compound & symmetry & system & experimental value & theory & remark & result \\
\hline
hexagonal Na-Pt-Al compound NaPt₃Al & P6/mmm, No. 191 & +2% strain along [0001], no Poisson relaxation & - & TPSS & doubtful & density of states within about 0.2 eV of the Fermi level 0.338 states/eV per atom \\
MnBr2 & - & sheet & - & DFT-HSE06 & - & net moment 1.67 μB/atom \\
orthorhombic GeSi₂ & Imma, No. 74 & at 4.5 gigapascals & - & GFN1-xTB (tight binding) & doubtful: the gap is so narrow that the bands may be inverted & mean electron mass 0.37 m_e \\
trigonal GeV₂C₂Sn & P3m1, No. 156 & - & - & MACE-MPA-0 (machine-learned potential) & - & volume 15.2 Å³/atom \\
WMoNi2 & Pmm2 & +1.6% biaxial strain in the (100) plane, other dimensions held & - & PET-OMat-S (machine-learned potential) & - & energy relative to the unstrained cell 10.66 meV/atom; mean in-plane stress, positive in tension 7.985 GPa \\
rhombohedral vanadium antimonide V₃Sb₂ & R3̄m, No. 166 & (0001) biaxial strain, ε = +2% & - & revTPSS & - & density of states within about 0.2 eV of the Fermi level 0.906 states/eV per atom \\
orthorhombic niobium molybdenum sulfide NbMoS₄ & Pmma, No. 51 & at 2 gigapascals & - & PBE+D3(BJ) & - & volume 17.3 Å³/atom \\
tetragonal ordered Ga₀.₅Al₀.₅Bi & P4̄m2, No. 115 & under uniaxial strain of -2% in the [001] direction & - & DFT-HSE06 & doubtful: the k-points may have missed a band edge, or a crossing of bands & calculated smallest direct gap 0.223 eV \\
tetragonal lead tin sulfide PbSn₄S₅ & I4/mmm, No. 139 & - & - & optB88-vdW & - & lowest optical phonon at the zone centre (negative if imaginary) -75.40 cm⁻¹ \\
tetragonal vanadium niobium oxide VNbO₄ & I4̄m2, No. 119 & - & - & DFT-r2SCAN & doubtful: it includes the strain energy of another functional's geometry & energy of formation -2.76 eV/atom \\
2H-tungsten diselenide & - & +3% strain along [112̄0], no Poisson relaxation & - & PBE+D3(BJ) & - & mean distance to the nearest neighbour 2.533 Å; shortest distance from Se to its first shell of neighbours 2.533 Å; longest distance from Se to its first shell of neighbours 2.552 Å \\
L12 FeNi₃ & - & - & - & DFT-r2SCAN & - & bulk modulus 211 GPa \\
rhombohedral indium sulphide & R3̄c, No. 167 & - & In2S3 (β, I41/amd): band gap = 2.1 eV (indirect) & PBE0@PBE & - & calculated band gap 2.06 eV \\
tetragonal sodium lanthanum hafnium oxide NaLaHf₂O₆ & P4/mmm, No. 123 & at 3 gigapascals & - & PBE0@PBE & - & calculated band gap 6.07 eV \\
tetragonal HfZrSi₂O₈ & I4̄m2, No. 119 & at 12 gigapascals & - & DFT-r2SCAN & - & volume 10.4 Å³/atom \\
rhombohedral manganese(II) titanate & R3c, No. 161 & ε_biax = +3% in the (0001) plane, all other strains zero & - & DFT-r2SCAN & doubtful & hole mass (harmonic mean over directions) 4.789 m_e \\
CaPd2Si2 & I4/mmm & - & a = 4.22, c = 9.77 Å & DFT-PBE & - & density 5.800 g/cm³; mean distance to the nearest neighbour 2.590 Å; lattice constant a 4.226 Å; lattice constant c 9.909 Å; mean distance from the Ca site to its 16 nearest neighbours 3.238 Å \\
monoclinic KGaCl₂Br₂ & C2/m, No. 12 & - & - & DFT (LDA) & - & calculated smallest direct gap 1.488 eV \\
rhombohedral Ag₃AsSe₃ & R3c, No. 161 & at 3 gigapascals & Ag3AsSe3 (R3c) at ambient pressure: volume = 23.06 Å³/atom (diffraction) & PET-MAD-S 1.6 (machine-learned potential) & - & volume 21.8 Å³/atom \\
hexagonal ruthenium germanide RuGe & P6₃/mmc, No. 194 & starting from the wurtzite structure & - & DFT-PBEsol & - & volume 18.1 Å³/atom \\
hexagonal lithium bromide & P6₃/mmc, No. 194 & (101̄0) biaxial strain, ε = -2% & - & PBE+SOC & - & energy relative to the unstrained cell 2.987 meV/atom; mean in-plane stress, positive in tension -1.169 GPa \\
rhombohedral ordered Hf₀.₅Zr₀.₅O₂ & R3̄m, No. 166 & at 4.5 gigapascals & - & MACE-MPA-0 (machine-learned potential) & - & volume 11.0 Å³/atom \\
trigonal titanium cobalt nickel silicide TiCoNiSi₆ & P3m1, No. 156 & at 2.5 gigapascals & - & DFT (LDA) & - & density of states within about 0.2 eV of the Fermi level 0.266 states/eV per atom \\
NbW2MoSe8 & P-6m2 & - & - & DFT-r2SCAN & - & density of states within about 0.4 eV of the Fermi level 0.200 states/eV per atom \\
trigonal Nb₄CN₃ & P3̄m1, No. 164 & (112̄0) biaxial strain, ε = -1.6% & - & PET-MAD-S 1.6 (machine-learned potential) & - & energy relative to the unstrained cell 10.19 meV/atom; mean in-plane stress, positive in tension -9.547 GPa \\
cubic cesium hexachlorotellurate & Fm3̄m, No. 225 & in the unit cell of Rb₂TeCl₆ & - & DFT-PBEsol & - & lowest optical phonon at the zone centre (negative if imaginary) 49.78 cm⁻¹ \\
tetragonal strontium titanium oxide & - & - & SrTiO3 (Pm-3m): formation enthalpy = -1671 kJ/mol, or -3.463 eV/atom (298 K, Kubaschewski's thermochemical tables) & SCAN & doubtful: it includes the strain energy of another functional's geometry & energy of formation -3.53 eV/atom \\
cubic perovskite KMgF3 & Pm-3m & +2.4% biaxial strain in the (001) plane & unstrained KMgF3 (Pm-3m): volume = 12.67 Å³/atom (diffraction) & PET-OMAD-S (machine-learned potential) & - & volume 13.2 Å³/atom \\
hexagonal La-Ag-Pb compound La₅AgPb₃ & P6₃/mcm, No. 193 & ε_biax = +2.4% in the (101̄0) plane, all other strains zero & - & PBE+D3(BJ) & doubtful & density of states within about 0.4 eV of the Fermi level 0.962 states/eV per atom \\
rock salt scandium monosulfide & Fm3̄m, No. 225 & - & - & WC & - & density of states within about 0.2 eV of the Fermi level 0.544 states/eV per atom; mean Fermi velocity 7.153 10⁵ m/s \\
hexagonal gallium indium oxide GaInO₃ & P6₃/mmc, No. 194 & in the unit cell of ScInO₃ & - & DFT-PBE & doubtful & static permittivity 18.6 \\
SnSi4C3Ge2 & P3m1 & at 10 GPa & - & GFN1-xTB (tight binding) & - & density of states within about 0.2 eV of the Fermi level 0.122 states/eV per atom \\